When CrAsSe (P213) is calculated with TASK, the largest spin moment on one atom is 3.430 μB. We ran MS1 on a (100)-oriented RbMgMnCl$_{6}$ surface (#5) (13.0-Å-thick slab) and found that its largest spin moment on one atom is 3.779 μB. We ran r2SCAN+rVV10 on MnSb4Se7 (C2/m) (remark: not the ground state) and found that its largest spin moment on one atom is 4.500 μB. We ran r2SCAN on the (100) surface of Mg4MnSTe4 (I-4) (19.7 Å film) and found that its largest spin moment on one atom is 4.441 μB. We ran WC on R-phase BiFeO$_{3}$ and found that its largest spin moment on one atom is 3.475 μB. Experimentally, it has an ordered moment of 4.11 μB (rhombohedrally distorted perovskite, single crystal, for Fe). We ran r2SCAN on Na$_{2}$Mn$_{3}$Cl$_{8}$ (#166) and found that its largest spin moment on one atom is 4.538 μB. When the (001) surface of VSnS4 (P21/c) (12.4 Å film) is calculated with HSE12, the largest spin moment on one atom is 1.773 μB. When tungsten at the titanium position in beta-Al$_{2}$TiO$_{5}$ (#63) (substitution level 1/6) is calculated with PBEsol (remark: doubtful: differences from other cells or methods may come from unequal k-meshes, smearings or other settings), the largest spin moment on one atom is 0.760 μB.